DFT results

1. ordered Cd₀.₂Zn₀.₈Se₀.₂Te₀.₈ (R3m), -1.2% biaxial strain in the (10-10) plane: r2SCAN+D4 volume 28 Å³ per atom
2. Nb3VS10 (Pm): rVV10 volume 23 Å³ per atom
3. Sr₃Zn₃BiAs₂H₃ (R3), at 7.5 GPa: r2SCAN volume 18 Å³ per atom
4. selenium (C2/m): BEEF-vdW volume 36 Å³ per atom [measured: Se (P21/c): volume = 30.13 Å³/atom (diffraction)]
5. tetragonal SiS2 (I-42d), -1.6% biaxial strain in the (001) plane: LDA volume 20 Å³ per atom [measured: unstrained SiS2 (I-42d): volume = 21.34 Å³/atom (diffraction)]
6. In5NP3As (R3m): GFN1-xTB (tight binding) volume 25 Å³ per atom
7. Cs2ThI2Br4 (C2/m): PBEsol volume 41 Å³ per atom
8. Al₂BPAs₂ (P3m1), at 9 GPa: PET-MAD-S 1.6 (machine-learned potential) volume 17 Å³ per atom
9. ordered HfGe₀.₅Si₀.₅O₄ (C2/m): BEEF-vdW volume 11 Å³ per atom
10. ScCu₅ (P6/mmm): HISS+SOC volume 14 Å³ per atom
11. AgInAu₂ (Pmm2): PBEsol volume 18 Å³ per atom
12. delta′-Ti2N (I41/amd): SevenNet-0 (machine-learned potential) volume 13 Å³ per atom [measured: volume = 12.58 Å³/atom (diffraction)]